Computed values

## VO2(R)
GGA-PBE results
volume: 10.0 A^3/atom
experiment: volume 9.77 Å³/atom (diffraction)

## CoAlO3 in R-3, (0001) slab, film thickness 8.6 Å
TPSS results
electron affinity χ: 5.41 eV

## LaNiBN in P4/nmm, (100) slab, film thickness 5.6 Å
r²SCAN results
DOS within ~0.2 eV of EF: 0.496 states/eV per atom

## LuTe in P6_3/mmc
GGA-PBEsol results
DOS within ~0.4 eV of EF: 0.688 states/eV per atom

## rutile SnO2, N-on-O substitution (N_O), 1 in every 16 substituted
GGA-PBE results
lattice parameter along the a axis: 4.850 Å
lattice parameter c: 3.250 Å
average nearest-neighbor distance at the 3-coordinate dopant site: 2.132 Å
per-atom volume change ΔV/V0: 0.991 %

## ordered Mg0.5Zn0.5O in P3m1, neutral Zn vacancy (V_Zn), supercell size: 36 atoms
GGA-PBEsol results
total magnetic moment per cell: 2 μ_B
maximum spin magnetic moment on a single atom: 0.239 μ_B

## ordered GaP0.5Sb0.25As0.25 in I-4, neutral antisite Ga on the As sublattice (Ga_As), 40-atom supercell, referenced to the pure elements
LDA results
remark: doubtful: it includes the strain energy of another functional's geometry
formation enthalpy: 1.83 eV

## beta-Zn2V2O7 in C2/m, (110) slab, film thickness 10.1 Å
GGA-PBEsol results
electron affinity χ: 5.28 eV

## SrCeO3 in P3m1, (11-20) slab, film thickness 5.7 Å
GGA-PBEsol results
mean nearest-neighbour (NN) spacing: 2.206 Å
slab thickness d between the centres of the outermost atoms: 4.284 Å
min. internuclear distance: 2.078 Å

## GeSi2 in P3m1, neutral Li in an interstitial position (Li_i), 24-atom cell, Ge-rich growth conditions
GGA-PBEsol results
formation enthalpy: 0.23 eV

## antiperovskite La3InN, neutral N vacancy (V_N), 40-atom supercell, referenced to the pure elements
MACE-MPA-0 (machine-learned potential) results
formation enthalpy: 3.48 eV

## HfVS4 in P-3m1, Nb-on-vanadium substitution (Nb_V), 1 in every 4 substituted
LDA results
DOS within ~0.4 eV of EF: 0.399 states/eV per atom
spin polarisation in the vicinity of the Fermi level: 55.47 %
total magnetic moment per cell: 3.825 μ_B
maximum spin magnetic moment on a single atom: 1.177 μ_B

## WC-type MoP
optB88-vdW results
calculated band gap Eg: 0.00 eV
experiment: band gap 0 eV (a metal, no gap)

## WCrTe4 in P-6m2, neutral interstitial Te (Te_i), supercell size: 24 atoms
GGA-PBE results
DOS within ~0.4 eV of EF: 0.363 states/eV per atom
total magnetic moment per cell: 0.000 μ_B
maximum spin magnetic moment on a single atom: 0.000 μ_B

## α-Bi2Pd in C2/m, (010) surface, 4.3 Å film
PET-OMAD-S (machine-learned potential) results
specific surface energy: 0.71 J/m^2

## PdNiSi2 in P4mm
GGA-PBEsol results
formation energy from the elements: -0.53 eV/atom

## NbMo2 in P-3m1, (0001) slab, film thickness 11.2 Å
GGA-PBE results
DOS within ~0.2 eV of EF: 0.903 states/eV per atom

## Sc4InN5 in C2/m
MACE-MPA-0 (machine-learned potential) results
volume: 11.7 A^3/atom

## cubic BAs, (110) slab, film thickness 11.8 Å
GGA-PBEsol results
remark: doubtful: the gap is so narrow that the bands may be crossed or inverted
calculated band gap Eg: 0.07 eV
experiment: BAs (cubic, F-43m): band gap 2.1 eV (single crystal, (110) face, approximate, interior of cleaved surface, p-type, possible tip-induced band bending, scanning tunnelling spectroscopy)

## SnBiSbTe4, neutral Te vacancy (V_Te) (next to 3 Sb and 3 Sn) in a sheet, 28-atom supercell, referenced to the pure elements
LAK results
remark: doubtful: it includes the strain energy of another functional's geometry
formation enthalpy: 1.49 eV

## Cu, (001) slab, film thickness 10.7 Å
MACE-MPA-0 (machine-learned potential) results
specific surface energy: 1.42 J/m^2
experiment: Cu (Fm-3m): mean surface energy 1.78 J/m²

## InAlAsSb in R3m, (11-20) surface, 6.5 Å film
GGA-PBEsol results
ionisation energy: 4.96 eV

## LiRh in P-6m2, neutral interstitial Li (Li_i), 36-atom cell, Li-rich growth conditions
LDA results
remark: doubtful: it includes the strain energy of another functional's geometry
formation enthalpy: 0.95 eV

## RbNa2BO3 in Pmmn
GGA-PBE results
formation energy from the elements: -1.97 eV/atom

## ordered Hf1.5Ti0.5CN in R3m
AM05 results
DOS within ~0.4 eV of EF: 0.251 states/eV per atom

## GaAl3As3Bi in R3m, neutral Al vacancy (next to 1 As and 3 Bi), 32-atom cell, from the pure elements
WC results
remark: doubtful: it includes the strain energy of another functional's geometry
formation enthalpy: 0.56 eV

## ordered W0.5Mo0.5O2 in Cm, 2D form, 1-layer-thick film
PET-MAD-S 1.6+D3(BJ) (machine-learned potential) results
cleavage energy Ecl: 0.40 J/m^2

## Al5InP3As3 in Cm
LDA results
remark: doubtful
effective mass of electrons: 0.33 mₑ

## alpha-PbO, 2D form, 2L
HSE06@PBE results
calculated band gap Eg: 2.98 eV
experiment: bulk PbO (tetragonal alpha-PbO, P4/nmm): band gap 1.9 eV (optical measurement)

## KAlMo2O8 in P-3m1, (10-10) slab, film thickness 4.9 Å
GGA-PBE results
ionisation energy: 6.32 eV

## 4H-SnS2, 2D form, 2L
HSE06@PBE results
ionisation energy: 7.27 eV
experiment: SnS2 (P-3m1): ionisation energy 6.44 eV (single crystal, 300 K, slight surface contamination, possible band bending, XPS)

## 10H-PbI2 in P3m1, sheet, 2 layers
r2SCAN+rVV10 results
calculated lowest direct bandgap: 2.857 eV
experiment: PbI2 (R-3m): band gap 2.98 eV (film, 1 layer, scanning tunnelling spectroscopy)